NO2 (Im-3): theory against experiment

### Density
| source | value | notes |
|---|---|---|
| lab | 1.979 g/cm³ | solid, 78 K |
| HSE06+D3 | 1.907 g/cm³ | calculated |

### Volume
| source | value | notes |
|---|---|---|
| lab | 12.94 Å³/atom | 100 K, diffraction |
| DFT (LDA) | 10.8 Å³/atom | calculated |
| PET-MAD-S 1.6+D3(BJ) (machine-learned potential) | 12.83 Å³/atom | calculated |

### Highest zone-center phonon (calculated without LO-TO splitting)
| source | value | notes |
|---|---|---|
| lab | 1724 cm⁻¹ | Raman |
| PET-MAD-S 1.6+D3(BJ) (machine-learned potential) | 1783 cm⁻¹ | calculated |
| HSE06+D3 | 1935 cm⁻¹ | calculated |
| DFT (LDA) | 1811 cm⁻¹ | calculated |